monoclinic H4MnO2Cl2 [C2/m] by GGA-PBEsol (remark: not the ground state) → cell volume per atom 12.8 A^3/atom; vs experimental value: volume 13.22 Å³/atom (diffraction)
AlBP2 [Pm], +1% uniaxial strain along [001] by GGA-PBE → cell volume per atom 16.3 A^3/atom
Ge3C [P3m1], -1.2% biaxial strain in the (10-10) plane by PET-OMAD-S (machine-learned potential) → cell volume per atom 16.6 A^3/atom
trigonal FeCoSi [P-3m1], +1.2% biaxial strain in the (0001) plane by PET-OMat-S (machine-learned potential) → cell volume per atom 11.1 A^3/atom
2H-gallium antimonide by MACE-MPA-0 (machine-learned potential) → cell volume per atom 29.7 A^3/atom
Hg3SbAs [Cmme], at 1.5 GPa by GGA-PBEsol → cell volume per atom 24.9 A^3/atom
orthorhombic Al4P2AsSb [Pmm2] by GFN1-xTB (tight binding) → cell volume per atom 22.2 A^3/atom
tetrataenite (NiFe), +0.5% biaxial strain in the (001) plane by PET-OMat-S (machine-learned potential) → cell volume per atom 11.2 A^3/atom; vs experimental value: unstrained NiFe (P4/mmm): volume 11.49 Å³/atom (diffraction)
tetragonal CsZn4As3 [P4/mmm] by GGA-PBEsol → cell volume per atom 22.5 A^3/atom; vs experimental value: volume 23.08 Å³/atom (200 K, diffraction)
cubic VPtSi [F-43m] by MACE-MPA-0 (machine-learned potential) → cell volume per atom 16.1 A^3/atom
Ruddlesden–Popper Sr3Ir2O7 [Ccce], +1% uniaxial strain along [100] by SevenNet-l3i5 (machine-learned potential) → cell volume per atom 13.7 A^3/atom
α-CsCl [Pm-3m], at 1 GPa by GGA-PBEsol → cell volume per atom 32.2 A^3/atom; vs experimental value: CsCl (Pm-3m) at ambient pressure: volume 34.84 Å³/atom (diffraction)
hexagonal MoCoSi [P-62m], +0.75% uniaxial strain along [11-20] by PET-MAD-S 1.6 (machine-learned potential) → cell volume per atom 12.4 A^3/atom
trigonal InGaS2 [P-3m1], -1.5% biaxial strain in the (0001) plane by PET-OMAD-S+D3(BJ) (machine-learned potential) → cell volume per atom 22.0 A^3/atom
monoclinic VNb2N3 [C2/m] by GGA-PBEsol → cell volume per atom 9.9 A^3/atom
stibiocolumbite (SbNbO4), -1% biaxial strain in the (001) plane by MACE-MPA-0 (machine-learned potential) → cell volume per atom 14.3 A^3/atom; vs experimental value: unstrained SbNbO4 (Pna21): volume 13.47 Å³/atom (diffraction)
zinc-blende CdSe [F-43m] by r²SCAN → cell volume per atom 28.7 A^3/atom; vs experimental value: CdSe (P63mc): volume 28.05 Å³/atom (diffraction)
rhombohedral HfZr3O8 [R-3m] by MACE-MPA-0 (machine-learned potential) → cell volume per atom 11.3 A^3/atom
orthorhombic Si3GeSn2 [Imm2] by GGA-PBEsol → cell volume per atom 24.8 A^3/atom
sylvanite AuAgTe4, -3% biaxial strain in the (100) plane by PBE+D3(BJ) → cell volume per atom 26.4 A^3/atom; vs experimental value: unstrained AuAgTe4 (P2/c): volume 27.81 Å³/atom (diffraction)
tetragonal TiTaPtZn [P4mm] by r²SCAN → cell volume per atom 15.9 A^3/atom
α-titanium monoxide [C2/m] by SevenNet-l3i5 (machine-learned potential) → cell volume per atom 10.9 A^3/atom; vs experimental value: volume 10.80 Å³/atom (diffraction)
Au5Pb2O6 [P-31m] by SevenNet-0 (machine-learned potential) → cell volume per atom 16.5 A^3/atom
hexagonal LaGa2 [P6/mmm], -0.5% biaxial strain in the (0001) plane by revPBE+D3(BJ) → cell volume per atom 23.0 A^3/atom; vs experimental value: unstrained LaGa2 (P6/mmm): volume 23.72 Å³/atom (293 K, diffraction)
orthorhombic GeSnO3 [Amm2] by GGA-PBE → cell volume per atom 13.9 A^3/atom
trigonal GaAlAs2 [P3m1] by SevenNet-l3i5 (machine-learned potential) → cell volume per atom 23.7 A^3/atom
rhombohedral Ti3Mo3Cu7 [R3m] by LDA → cell volume per atom 12.8 A^3/atom
tetragonal Th2SbN2 [I4/mmm], at 2 GPa by GGA-PBEsol → cell volume per atom 21.4 A^3/atom; vs experimental value: Th2SbN2 (I4/mmm) at ambient pressure: volume 22.25 Å³/atom (diffraction)
hexagonal TiTaS2Te2 [P-6m2], at 1 GPa by r2SCAN+rVV10 → cell volume per atom 22.5 A^3/atom
NaLiNi2O4 [C2/m], -2% biaxial strain in the (001) plane by GGA-PBE → cell volume per atom 9.3 A^3/atom
trigonal InGaP2 [P3m1], -0.8% biaxial strain in the (0001) plane by GGA-PBE → cell volume per atom 23.3 A^3/atom
monoclinic CoPdNi2Ge4 [Pm] by PET-OMat-S (machine-learned potential) → cell volume per atom 14.3 A^3/atom